- chalcostibite copper antimony disulfide: HSE06+D3 mean atomic volume 20 Å^3/atom [experiment: volume 20.70 Å³/atom (diffraction)]
- Mg4GaSn5 [#123], +2% uniaxial strain along [110]: PET-OMAD-S (machine-learned potential) mean atomic volume 23 Å^3/atom
- Cd7Al [#225]: PET-OMat-S (machine-learned potential) mean atomic volume 22 Å^3/atom
- Na2ThP2 [#164]: HSEsol mean atomic volume 24 Å^3/atom
- Zr4TlCdC2 [P-6m2]: DFT-PBEsol mean atomic volume 18 Å^3/atom
- C51H33Cl3O4S4 [P1]: r2SCAN+D3(BJ) (remark: doubtful: the cell isn't fully relaxed) mean atomic volume 11 Å^3/atom [experiment: volume 11.00 Å³/atom (150 K, diffraction)]
- PdIn [Pm-3m], +3% biaxial strain in the (111) plane: PET-OMAD-S (machine-learned potential) mean atomic volume 18 Å^3/atom
- Ca2MgSi2S7 [#113]: DFT-r2SCAN mean atomic volume 24 Å^3/atom